tetragonal Cs7Ca2H11 [I4/mmm]; r2SCAN+rVV10; volume: 25 A^3/atom
Gd2Ti2O7 [Fd-3m]; HSE06; volume: 12 A^3/atom
trigonal Zr5HgC4 [P-3m1]; r2SCAN; volume: 15 A^3/atom
PbI2 [Pnnm]; r2SCAN+rVV10; volume: 44 A^3/atom [experiment: PbI2 (R-3m): volume = 41.84 Å³/atom (diffraction)]
hexagonal MoIrB [P6_3mc]; r2SCAN; volume: 12 A^3/atom
ThHfO4 [P2/c]; r2SCAN; volume: 14 A^3/atom
tetragonal La3Bi5O8I8 [P4mm]; r2SCAN+rVV10; volume: 25 A^3/atom
orthorhombic W2NiPt3 [Pma2]; r2SCAN; volume: 15 A^3/atom
rutile vanadium dioxide [P4_2/mnm]; PBEsol; volume: 10 A^3/atom [experiment: volume = 9.77 Å³/atom (diffraction)]
Sc2CI [P63/mmc]; r2SCAN; volume: 19 A^3/atom
monoclinic InAl3BN5 [P2_1]; HSE06; volume: 10 A^3/atom
hexagonal Bi2Ge3O9 [P6_3/m]; r2SCAN+rVV10; volume: 15 A^3/atom [experiment: volume = 14.86 Å³/atom (diffraction)]
MnGa15As15Te [R3m]; r2SCAN; volume: 23 A^3/atom
beta-lead(II) oxide; HSEsol; volume: 20 A^3/atom [experiment: volume = 19.22 Å³/atom (diffraction)]
NiZrTe2 [P-3m1]; r2SCAN; volume: 22 A^3/atom
monoclinic AcNiC2 [Cc]; r2SCAN; volume: 15 A^3/atom